DFT results

We ran PBE on Eu2SeF2 (space group P-3m1) and found that its formation energy is -3.0 eV/atom.
When Ti3In (space group Pm-3n) is calculated with r2SCAN, the magnetic moment is 0.0 μB/atom.
We ran PBE on NiCrF6 (space group R-3) and found that its density is 3.82 g/cm³, its energy above competing phases is -37 meV/atom, its cohesive energy is 4.17 eV/atom and its states at Fermi level is 0.43 per eV per atom.
We ran r²SCANh on ZnBe2MoN4 (space group I-42m) and found that its formation energy is -0.7 eV/atom.
When MnCr5O16 (space group P-1) is calculated with r²SCAN+U, the volume is 14 Å³/atom.
We ran r2SCAN on Hf3TiNi2 (space group Fd-3m) and found that its volume is 17 Å³/atom.
When RbSnBi (space group P63mc) is calculated with PBE, the calculated least direct gap is 0.20 eV.
We ran HSE06 on Rb2Pd3Se4 (space group Fmmm) and found that its calculated band gap is 1.6 eV.
We ran r²SCAN+U+rVV10 on Ca2Mn2AsCl5 (space group P-4m2) and found that its largest atomic moment is 4.27 μB, its magnetisation is 0.00 T, its size of the spin polarisation at Fermi level is 0.0 % and its lead of parallel spins over the best other order is -46 meV per magnetic atom.
When LiAlP2 (space group P-42_1m) is calculated with r²SCANh, the calculated least direct gap is 2.29 eV, the density is 2.15 g/cm³ and the energy above competing phases is 191 meV/atom.
We ran r²SCAN+U on CaCoO2 (space group Fd-3m) and found that its magnetic moment is 0.8 μB/atom.
We ran r2SCAN on RhGe3O8 (space group Cmmm) and found that its volume is 10 Å³/atom.
We ran r²SCAN+rVV10 on NiCoFe2Se8 (space group P2_1/c) and found that its largest atomic moment is 1.14 μB, its magnetisation is 0.00 T, its size of the spin polarisation at Fermi level is 0.0 % and its lead of parallel spins over the best other order is -23 meV per magnetic atom.
We ran r2SCAN on V2Sb (space group I4/mmm) and found that its largest atomic moment is 1.80 μB, its magnetisation is 0.00 T and its size of the spin polarisation at Fermi level is 0.0 %.
When Ca2O3(BrO3)3 (space group P1) is calculated with PBEsol, the volume is 15 Å³/atom.
When YCrSiO5 (space group C2/c) is calculated with r²SCAN+U, the formation energy is -3.2 eV/atom.
When LaMnNi4 (space group P6_222) is calculated with r2SCAN (remark: the magnetic order is undecided), the largest atomic moment is 3.65 μB, the magnetisation is 0.22 T, the size of the spin polarisation at Fermi level is 20 % and the lead of parallel spins over the best other order is 0.0 meV per magnetic atom. Measurements on LaMnNi4 (alloy, P6/mmm) find an ordered moment of 3.25 μB (for Mn, 30 K, neutron powder diffraction).
When Li2PdBi (space group F-43m) is calculated with PBE, the calculated band gap is 0.0 eV.
We ran r²SCAN+U on KVF3 (space group P6_3/mmc) and found that its formation energy is -3.0 eV/atom.
We ran r2SCAN on EuMoO4Br (space group C2/m) and found that its volume is 19 Å³/atom.
When Ga2(BO3)F3 (space group P31c) is calculated with G₀W₀@r²SCAN, before the exciton, the calculated band gap by G0W0, before the exciton is 7.78 eV.
We ran r²SCAN+U on CaMo2O4 (space group Fd-3m) and found that its volume is 14 Å³/atom.
We ran r2SCAN on PbSO4 (space group I41/a) and found that its formation energy is -1.6 eV/atom. When PbSO4 (BaSO4 type, Pnma) is measured, the formation enthalpy is -918.4 kJ/mol (298 K).
When NO3Br (space group P21) is calculated with HSE06, the calculated least direct gap is 4.17 eV.
When KOH·2H2O (space group I4mm) is calculated with r²SCAN+rVV10, the formation energy is -1.2 eV/atom. Experiment gives KOH(H2O)2 (phase not stated) a formation enthalpy of -251.2 kcal/mol, or -1.21 eV/atom (298.15 K).
We ran r2SCAN on LiCaC2N (space group Cm) (without spin polarization) and found that its formation energy is -0.6 eV/atom.
When szomolnokite (FeSO4·H2O) is calculated with r²SCAN+U, the magnetic moment is 0.0 μB/atom.
When NaBeSb (space group P6_3/mmc) is calculated with HSE06, the calculated band gap is 1.4 eV.
We ran r2SCAN on CuNiGa4S8 (space group P1) and found that its formation energy is -0.7 eV/atom.
We ran r2SCAN on Li3Mn3GeAs2 (space group P-62m) (remark: the magnetic order is undecided) and found that its largest atomic moment is 4.17 μB, its magnetisation is 0.00 T, its size of the spin polarisation at Fermi level is 0.0 % and its lead of parallel spins over the best other order is -127 meV per magnetic atom.
When ZrMnCoRh (space group F-43m) is calculated with r2SCAN, the largest atomic moment is 3.88 μB, the magnetisation is 0.98 T, the size of the spin polarisation at Fermi level is 60 % and the lead of parallel spins over the best other order is 131.2 meV per magnetic atom.
When KOH·3H2O (space group Cmm2) is calculated with r²SCAN+rVV10, the volume is 8 Å³/atom.